Calculated properties

When antiperovskite Mn3PtN (Pm-3m, cubic) is calculated with r2SCAN, the volume is 13 Å³/atom. Experiment gives it a volume of 12.53 Å³/atom (diffraction). We ran the RPA on formation and cohesion (on r2SCAN's orbitals) on Sr2AlSbO6 (Fm-3m, cubic) and found that its cohesive energy by the RPA is 5.21 eV per atom and its formation energy by the RPA is -2.84 eV per atom. When orthorhombic SiS2 (Ibam) is calculated with rev-vdW-DF2, the density is 2.11 g/cm³ and the energy above competing phases is 11 meV/atom. In the lab, it shows a density of 2020 kg/m³ (298 K). When a (110)-oriented surface of Rb2Sb4S7 (P-1, triclinic) is calculated with r2SCAN+rVV10, the surface energy is 0.3 J/m2. We ran r2SCAN on a (211)-oriented surface of Ta2CoB2 (P4/mbm, tetragonal) and found that its work function is 4.3 eV. When Ag3AsS4 (Pmn2_1, orthorhombic) (gap: HSE06, wavelength: 589, thickness: 500) is calculated with r2SCAN+rVV10 with independent particles and HSE06's gap, at long wavelengths, the long-wave refractive index by independent particles is 2.67 and the long-wave birefringence by independent particles is 0.042. We ran HSE06 on Ba3Sn2O7 (I4/mmm) and found that its calculated band gap is 3.5 eV. We ran r2SCAN on cubic perovskite RbPbCl3 (Pm-3m, cubic) and found that its formation energy is -1.7 eV/atom. We ran HSEsol on Pb3GeO5 (P2_1, monoclinic) and found that its calculated band gap is 3.3 eV. When Ti3V (Fm-3m, cubic) is calculated with r2SCAN, the volume is 17 Å³/atom. We ran AFQMC on cohesion (with the RPA's size correction) on AgMgGaSe3 (Cm, monoclinic) and found that its cohesive energy by AFQMC is 3.39 eV per atom and its share of the cohesive energy that comes from correlation is 39 %. When Zr3WN6 (Cmc2_1, orthorhombic) is calculated with an optimally tuned hybrid (PBE-based, with a spin-orbit correction), the calculated excess of the least direct gap over the band gap, by the optimally tuned hybrid is 0.33 eV. When MnFe2Al3 (P4/mmm, tetragonal) is calculated with PBEsol, the bulk modulus is 173 GPa. When Ti2CrRh (P4/mmm, tetragonal) is calculated with r2SCAN+DMFT at 600 K with a fixed double counting, paramagnetic, the paramagnet's gap by DMFT is 0.0 eV, the mass enhancement by DMFT is 1.30, the electronic heat capacity coefficient γ by DMFT, per formula unit is 9.0 mJ/(mol K²), the instantaneous local moment by DMFT is 1.982 μB and the lasting local moment by DMFT is 0.45 μB. When the (10-10) surface of Ba3Bi2TeO9 (P-3c1) is calculated with r2SCAN, the surface energy is 0.7 J/m2. We ran HSE06 on KBi5S8 (C2/m, monoclinic) and found that its calculated band gap is 1.5 eV.